Simulation summary

Cs4Cd2GeSiTe8 (P-42m) by hybrid DFT (HSE06) -> theoretical VBM–CBM gap 1.6 eV
BaZn4Sc2O8 (P2/m) by hybrid DFT (HSE06) -> theoretical VBM–CBM gap 3.9 eV
TiTaVO6 (P42nm) by hybrid DFT (HSE06) -> theoretical VBM–CBM gap 2.4 eV
Ba2InUS6 (Pmn21) by hybrid DFT (HSE06) -> theoretical VBM–CBM gap 2.1 eV
Ta3Nb3Sn2 (Pmm2) by DFT (r2SCAN) -> theoretical VBM–CBM gap 0.0 eV
ZnGaAs3 (Pnn2) by hybrid DFT (HSE06) -> theoretical VBM–CBM gap 1.5 eV
Ge2Te3 (P-31m) by hybrid DFT (HSE06) -> theoretical VBM–CBM gap 0.9 eV
GeRuTe (Pmn21) by hybrid DFT (HSE06) -> theoretical VBM–CBM gap 0.8 eV
strontium dialuminate (C2/c) by DFT (r2SCAN) -> theoretical VBM–CBM gap 4.5 eV; vs lab value: SrAl4O7 (C2/c): optical gap = 5.11 eV (powder, doped with 15% Dy3+, combustion synthesis, UV absorption)
zinc-blende InSb (F-43m) by hybrid DFT (HSE06) (remark: without spin-orbit coupling) -> theoretical VBM–CBM gap 0.3 eV; vs lab value: band gap = 0.17 eV (ZnS type, 298 K)
K6NaCaSc(CN2)6 (P2/m) by hybrid DFT (HSE06) -> theoretical VBM–CBM gap 4.6 eV
spinel CuAl5S8 by DD-RSH-CAM with spin-orbit coupling -> theoretical VBM–CBM gap 3.0 eV
Na2FeO4 (Cmcm) by r2SCAN+U -> theoretical VBM–CBM gap 1.8 eV
PbIn2O4 (Pnma) by hybrid DFT (HSE06) -> theoretical VBM–CBM gap 3.2 eV
HfTiTe (P4/nmm) by r2SCAN+D4 -> theoretical VBM–CBM gap 0.0 eV
Bi2Hg3O6 (R-3c) by hybrid DFT (HSE06) -> theoretical VBM–CBM gap 3.5 eV
AgGaGe2P4 (I-4) by hybrid DFT (HSE06) -> theoretical VBM–CBM gap 1.2 eV
CsBiO3 (Pm-3m) by DFT (r2SCAN) -> theoretical VBM–CBM gap 0.0 eV
LaCdPO (P4/nmm) by hybrid DFT (HSE06) -> theoretical VBM–CBM gap 2.2 eV
CaAlSiO3N (Pnma) by DD-RSH-CAM -> theoretical VBM–CBM gap 6.1 eV
cadmium sulfide (R3m) by DFT (r2SCAN) -> theoretical VBM–CBM gap 1.6 eV; vs lab value: CdS (P63mc): band gap = 2.42 eV
AgScV2Te4 (Pmna) by hybrid DFT (HSE06) -> theoretical VBM–CBM gap 1.2 eV
Li2TiMoO6 (R3) by r2SCANh -> theoretical VBM–CBM gap 3.9 eV
NiGeS (Pmn21) by hybrid DFT (HSE06) -> theoretical VBM–CBM gap 0.0 eV